Simulation summary

W2Co2SiB in Cmcm was studied in the learned potential PET-OMATPES, at its own relaxed structure and not DFT's, where its volume after relaxation with a machine learning potential equals 11.14 Å³/atom, its MLIP formation energy (MLIP-relaxed structures) equals -0.183 eV atom⁻¹ and its ML-potential decomposition energy (negative if stable, all structures relaxed with the same potential) equals 182 meV/atom.

In the lab, NaScO2 (R-3m) shows a volume of 11.77 Å³/atom (diffraction). NaScO2 in P63/mmc was studied in r2SCAN, where its volume equals 11.5 Å³/atom.